First-principles data

When W substituting for Zr in monoclinic ZrO2 in P21/c (1 in 8) is calculated with DD-PBE0, the calculated width of the largest electronic gap close to EF is 2.602 eV, the calculated gap between the highest occupied and lowest unoccupied levels is 2.593 eV and the M_tot per cell is 2 μB. When undoped ZrO2 (P21/c) is measured, the band gap is 5.5 eV.